lanthanum oxychloride in P4/nmm was studied in PBEsol, where its static dielectric constant equals 15. When LaOCl (P4/nmm) is measured, the static permittivity is 10.8 (nanostructure, along c).
Sn3CO8 in C2 was studied in MACE-MPA-0 (machine-learned potential) (remark: without LO-TO splitting), where its highest zone-center phonon equals 1123 cm⁻¹.
Within PBE, β-MoNi4 (ε_biax = +1.5% in the (001) plane, all other strains zero) is found to have a density of states within about 0.2 eV of the Fermi level of 1.089 states/eV per atom, an energy relative to the unstrained cell of 7.033 meV/atom and a mean in-plane stress, positive in tension of 6.569 GPa.
Li4C2PN3 in Amm2 (+2.4% strain applied along the [001] axis) was studied in HSE06@PBE, where its calculated band gap equals 3.1 eV.
Within PBEsol, Mg2TlAlCl8 in Cmmm (0.5 GPa) is found to have a lattice constant a of 8.148 Å, a lattice constant b of 8.720 Å, a lattice constant c of 8.033 Å, a density of 3.280 g/cm³, a mean distance to the nearest neighbour of 2.435 Å and a shortest distance from Cl to its first shell of neighbours of 2.289 Å.
BaCaSb4O12 in P-31m was studied in MACE-MPA-0+D3(BJ) (machine-learned potential), where its formation energy equals -2.2 eV per atom.
TlNaCl2 in R-3m (keeping the KNaCl2 lattice) was studied in PET-OMAD-S (machine-learned potential) (remark: without LO-TO splitting), where its highest zone-center phonon equals 170 cm⁻¹.
Within PBE+D3, gallium phosphide in R-3m is found to have a calculated band gap of 0.8 eV. Experiment gives GaP (phase not stated) a band gap of 2.34 eV (indirect, valence band top at zone centre to X).